At the rev-vdW-DF2 level, BiGe2SbTe5 (space group No. 160) (+1.5% shear strain between [11-20] and [0001]) shows a mean distance to the nearest neighbour of 2.971 Å, a shortest distance from Te to its first shell of neighbours of 2.838 Å and a longest distance from Te to its first shell of neighbours of 3.264 Å.

According to SevenNet-l3i5 (machine-learned potential), TiReSi (space group P-62m) (+3% uniaxial strain along [0001]) has a lowest optical phonon at the zone centre (negative if imaginary) of 81.76 cm⁻¹.

At the GGA-PBEsol level, In2GaSb3 (space group Imm2) (-0.8% uniaxial strain along [010]) shows a longest distance from Sb to its first shell of neighbours of 2.808 Å and a mean transverse strain of 0.235 %.

At the GGA-PBEsol level, ScBSF4 (space group F-43m) shows a volume of 11.3 Å³ per atom.

According to r²SCAN, Fe2PSi (space group No. 26) (spins alternating (100) planes) has a net magnetic moment of 0.05 μB per atom.

At the PET-OMat-S (machine-learned potential) level, Ti2GaP3 (space group P-6m2) shows a lowest optical phonon at the zone centre (negative if imaginary) of 102.5 cm⁻¹.

According to PW91, InGaAl2P4 (space group P-4m2) has a hole mass (harmonic mean over directions) of 0.263 m_e.

At the HSE06@PBE level, In2GaAlS6 (space group P-6m2) (at 2 GPa) shows a calculated smallest direct gap of 1.473 eV.

According to PBE+D3(BJ), silver selenide (Ag2Se) (space group No. 225) (-2.4% biaxial strain in the (001) plane) has an energy relative to the unstrained cell of 0.361 meV/atom and a mean in-plane stress, positive in tension of -0.136 GPa.

According to SevenNet-l3i5 (machine-learned potential), SrZrCo4Ge4 (space group C2/m) (+2.25% biaxial strain in the (010) plane) has a volume of 16.2 Å³ per atom.

According to Tersoff (force field), ordered Si0.5Ge0.5 (space group No. 6) (-1% uniaxial strain along [001]) has a volume of 21.2 Å³ per atom.

According to r²SCAN+D3(BJ), BiBr (space group C2/m) has a mean distance from the Br site to its 2 nearest neighbours of 2.918 Å.

According to WC, FeNi7 (space group No. 225) has a density of states within about 0.2 eV of the Fermi level of 1.249 states/eV per atom, a spin polarisation near the Fermi level of -75.03 % and a largest spin moment on one atom of 2.855 μB.

According to Tersoff (force field), ordered Ge0.25Si0.75 (space group No. 160) (+1.2% biaxial strain in the (0001) plane) has a volume of 21.0 Å³ per atom.

According to LDA, rock-salt TaC (space group Fm-3m) has a density of states at the Fermi level of 0.318 states/eV per atom and a mean Fermi velocity of 9.664 10⁵ m/s.

At the GGA-PBE level, ClHf2PSi2 (space group No. 99) shows a lattice constant a of 3.573 Å, a lattice constant c of 8.088 Å, a density of 7.712 g/cm³ and a mean distance to the nearest neighbour of 2.638 Å.

According to GGA-PBEsol, ordered Cd0.5Mg0.5Se0.5Te0.5 (space group No. 123) has a volume of 24.0 Å³ per atom.

According to PW91, WC-type niobium nitride (-2.4% biaxial strain in the (0001) plane, other dimensions held) has a density of states within about 0.2 eV of the Fermi level of 0.105 states/eV per atom.

At the r²SCAN+D3(BJ) level, Nb4Se8V (space group No. 194) (at 4 GPa) shows a net magnetic moment of 0.14 μB per atom.

At the GGA-PBE level, In2O5Zn2 (space group No. 194) (remark: without LO-TO splitting) shows a highest zone-center phonon frequency of 649 cm⁻¹.

According to r²SCAN, PdSi4TiZr2 (space group No. 6) (+4.5% uniaxial strain along [001]) has a longest distance from Si to its first shell of neighbours of 3.453 Å and a mean transverse strain of -1.296 %.

At the r²SCAN level, Na4Cr3FeO8 (space group C2) shows a largest spin moment on one atom of 4.110 μB.

According to rev-vdW-DF2, NbS2Se2Sn (space group No. 156) (-0.8% biaxial strain in the (0001) plane) has a strain normal to the (0001) plane of 0.457 %.

In the lab, CrSi2 (P6422) at ambient pressure shows a volume of 12.02 Å³/atom (diffraction). According to PET-OMat-S+D3(BJ) (machine-learned potential), hexagonal chromium disilicide (at 3 GPa) has a volume of 11.3 Å³ per atom.

At the GGA-PBEsol level, MgVPCl (space group P4/mmm) (remark: doubtful) shows a density of states within about 0.4 eV of the Fermi level of 0.709 states/eV per atom.

At the SevenNet-0 (machine-learned potential) level, Pb2Se3Sn (space group No. 164) shows a volume of 29.3 Å³ per atom.

According to GGA-PBEsol, Sc3C2Cl (space group P-3m1) has a mean electron effective mass of 0.31 electron masses.

At the PBE+D3(BJ) level, tetragonal tin monoxide (+1.6% biaxial strain in the (001) plane, other dimensions held) shows an energy relative to the unstrained cell of 4.180 meV/atom and a mean in-plane stress, positive in tension of 2.632 GPa.

According to PET-OMat-S (machine-learned potential), CNZr2 (space group No. 166) has a formation energy of -1.42 eV per atom.

At the GGA-PBEsol level, N2SnTi (space group No. 46) shows a hole mass (harmonic mean over directions) of 0.413 m_e.

According to GGA-PBEsol, a sheet of VSe2 (on the lattice of NbSe2) has a net magnetic moment of 0.31 μB per atom.

Experiment gives GeO2 (P42/mnm) a band gap of 4.68 eV (rutile, 10 K, optical absorption). At the LDA level, tetragonal germanium dioxide shows a calculated smallest direct gap of 1.552 eV.